Calculated properties

* In2Sc2YN5 (Immm, #71), biaxial ε_∥ = -1%, (100) plane: MACE-MPA-0 (machine-learned potential) average volume per atom 12.6 Å³/atom
* ordered Zr0.5Ti0.5S2 (P-3m1, #164), biaxial ε_∥ = +3%, (0001) plane: SevenNet-0+D3(BJ) (machine-learned potential) average volume per atom 20.7 Å³/atom
* ordered Cd0.5Hg0.25Zn0.25Te (P3m1, #156), P3m1 ordering, 20% unlike pairs: Stillinger-Weber (force field) average volume per atom 32.4 Å³/atom
* Al2RhLi (Fm-3m, #225): optB88-vdW average volume per atom 13.7 Å³/atom; vs experiment: volume 13.35 Å³/atom (diffraction)